Computed values

Formula & Space group & measured & Theory & Result \\
\hline
monoclinic barium plumbate (BaPbO$_3$) & C2/m & volume = 15.47 Å³/atom (diffraction) & PBEsol & volume 17.6 Å³/atom \\
orthorhombic AuCu$_4$Sn$_3$ & Pmm2 & - & r²SCAN & density of states within about 0.4 eV of the Fermi level 0.379 states/eV per atom \\
monoclinic MgSiPAs & Cc & - & r²SCAN & static permittivity 10.5 \\
trigonal CaMg$_2$As$_2$ & P-3m1 & volume = 23.26 Å³/atom (diffraction) & PBEsol & volume 22.9 Å³/atom \\
cubic MnFeNiGa & F-43m & - & BLYP & energy of formation -0.10 eV/atom \\
VWTiRu & F-43m & - & LDA & lowest optical phonon at the zone centre (negative if imaginary) 202.3 cm⁻¹ \\
orthorhombic magnesium orthogermanate (Mg$_2$GeO$_4$) & Fddd & Mg2GeO4 (Pnma): transverse speed of sound = 4.22 km/s (polycrystal, 98.3% dense, 293 K, ultrasonic) & PBEsol & transverse speed of sound in a polycrystal 3.667 km/s; elastic Debye temperature 546.1 K \\
NaLi3Br4 & Pm-3m & - & r²SCAN & energy of formation -1.83 eV/atom \\